Calculated properties

| Crystal | Symmetry | System | Theory | Remark | Result | measured |
|---|---|---|---|---|---|---|
| chalcopyrite GaCuS2 | - | bismuth substituting for sulfur, 1 in 16 | DFT (LDA) | - | calculated gap between filled and empty levels 0.000 eV | - |
| Cu2CeLiP2 | P-3m1 | (11-20) facet, 4.0 Å film | optPBE-vdW | doubtful: it includes the strain energy of another functional's geometry | surface energy 1.11 J/m2 | - |
| monoclinic CaGe2O5 | - | gallium substituting for germanium (6-fold site), 1 in 8 | r2SCAN+rVV10 | doubtful: the cells may differ in a second way, such as a distortion that only some of them made, so their differences needn't come from the stated change | calculated widest gap near the Fermi level 3.433 eV | - |
| TaScBa2O6 | Amm2 | - | DFT (PBEsol) | - | calculated widest gap near the Fermi level 1.337 eV; calculated gap between filled and empty levels 1.337 eV | TaScBa2O6 (Fm-3m): band gap 4.66 eV (powder, diffuse reflectance) |
| GaAlPdPtZr2 | Amm2 | - | DFT (r2SCAN) | - | mean distance from Al to its 11 nearest neighbours 2.875 Å | - |
| ScGe2 | Cmcm | (001) facet, 7.6 Å film | DFT (r2SCAN) | - | work function 4.21 eV | - |
| Fe3As | Pm-3n | - | DFT (PBEsol) | - | lattice constant a 4.540 Å | - |
| GaCo3Mn2 | P-3m1 | - | DFT (r2SCAN) | - | density of states within about 0.4 eV of the Fermi level 0.803 states/eV per atom; spin polarisation near the Fermi level 24.56 %; largest spin moment on one atom 3.087 μB | - |
| Y3MgN | R-3c | (10-10) facet, 5.9 Å film | hybrid DFT (HSE06) | doubtful: it includes the strain energy of another functional's geometry | surface energy 1.15 J/m2 | - |
| PbCoO6At | P312 | neutral oxygen vacancy, 27-atom cell, from the pure elements | DFT (PBEsol) | doubtful: the cell isn't fully relaxed | formation energy 1.00 eV | - |
| HgK2Cl4 | C2/m | (001) facet, 13.8 Å film | hybrid DFT (HSE06) | - | calculated smallest direct gap 4.250 eV | - |
| InAl2N3 | R3 | neutral Al vacancy (site 2 of 2), 24-atom cell | DFT (PBEsol) | - | calculated widest gap near the Fermi level 0.826 eV; calculated gap between filled and empty levels 0.174 eV | - |
| PdCs2I2Cl4 | I4/mmm | potassium substituting for cesium, 1 in 8 | DFT (r2SCAN) | - | substitution energy 0.47 eV | - |
| Sr2Pt4Si3 | C2 | neutral Pt vacancy (4-fold site), 36-atom cell | DFT (r2SCAN) | doubtful: the cells may differ in a second way, such as a distortion that only some of them made, so their differences needn't come from the stated change | largest shift of a host atom 0.257 Å | - |
| V3Zr3C | Fd-3m | - | vdW-DF2 | doubtful: it includes the strain energy of another functional's geometry | formation energy -0.22 eV/atom | - |
| Ti10Zn8AlGa | I4/mmm | - | DFT (r2SCAN) | - | density 5.972 g/cm³; mean distance to the nearest neighbour 2.765 Å; lattice constant a 3.982 Å; lattice constant c 38.53 Å; mean distance from Al to its 12 nearest neighbours 2.800 Å; mean distance from Ga to its 12 nearest neighbours 2.800 Å | - |
| MgBeSi2As4 | I-4 | - | DFT (r2SCAN) | - | lattice constant a 5.578 Å; lattice constant c 10.88 Å; density 3.817 g/cm³; mean distance to the nearest neighbour 2.356 Å; mean distance from As to its 4 nearest neighbours 2.399 Å | - |
| Al4InP4As | R3m | - | HISS | - | calculated widest gap near the Fermi level 2.186 eV; calculated gap between filled and empty levels 2.186 eV | - |
| Ge2Si3C2 | Cm | neutral carbon vacancy (site 2 of 4), 42-atom cell | rMS-RPBEl | - | density of states within about 0.4 eV of the Fermi level 0.139 states/eV per atom | - |
| Hg4CdTe5 | I-4 | neutral antisite cadmium on the tellurium sublattice (next to 4 Hg), 30-atom cell, from the pure elements | vdW-DF-cx | doubtful: it includes the strain energy of another functional's geometry | formation energy 2.48 eV | - |
| TiCu3S4 | P-43m | neutral H interstitial, 32-atom cell | DFT (PBEsol) | - | density of states within about 0.4 eV of the Fermi level 0.606 states/eV per atom | - |
| BiGa3 | P4mm | germanium substituting for gallium (next to 4 Bi and 4 Ga), 1 in 24 | DFT (PBEsol) | - | lattice constant a 4.017 Å; lattice constant c 5.430 Å; mean distance from the doped site to its 8 nearest neighbours 2.943 Å; change in volume per atom 0.246 % | - |
| Nb6RhNi | Pm-3 | - | DFT (PBEsol) | - | density of states within about 0.4 eV of the Fermi level 0.971 states/eV per atom | - |
| HfScLuO5 | Cmc21 | - | DFT (r2SCAN) | - | lattice constant a 3.968 Å; lattice constant b 10.55 Å; lattice constant c 10.77 Å | - |
| VTi4ZrN6 | P1 | neutral titanium vacancy (site 4 of 4), 36-atom cell, from the pure elements | r2SCAN+SOC | doubtful: it includes the strain energy of another functional's geometry | formation energy 2.43 eV | - |
| CuCr4Te8 | F-43m | - | SevenNet-l3i5 (machine-learned potential) | - | shear modulus (Hill average) 10.55 GPa; Young's modulus (Hill average) 28.93 GPa; elastic constant C11 50.13 GPa; elastic constant C12 30.95 GPa; elastic constant C44 11.24 GPa; highest zone-centre vibration of the computed cell 225.1 cm⁻¹ | - |
| BaIrGa2 | R-3m | - | HSE12 | - | density of states within about 0.2 eV of the Fermi level 0.477 states/eV per atom; mean Fermi velocity 6.253 10⁵ m/s | - |
| reidite (ZrSiO4) | - | zinc substituting for silicon, 1 in 8 | DD-RSH-CAM | doubtful: the k-mesh, or the interpolation on it, may be too coarse | calculated gap between filled and empty levels 0.904 eV | - |
| TiCrAgS4 | I212121 | neutral antisite silver on the chromium sublattice, 28-atom cell, from the pure elements | hybrid DFT (HSE06) | doubtful: it includes the strain energy of another functional's geometry | formation energy 4.33 eV | - |
| MnRa2F6 | P-3m1 | neutral radium vacancy, 27-atom cell, from the pure elements | DFT (r2SCAN) | doubtful: the cell's symmetry or starting geometry may have kept it from a lower structure | formation energy 6.80 eV | - |
| AlB2N3 | - | two-dimensional (2D) nanosheet | DFT (r2SCAN) | - | electron affinity 1.28 eV | - |
| Al4Au8CaSr3 | Imm2 | - | PET-OMat-S (machine-learned potential) | - | bulk modulus 56 GPa | - |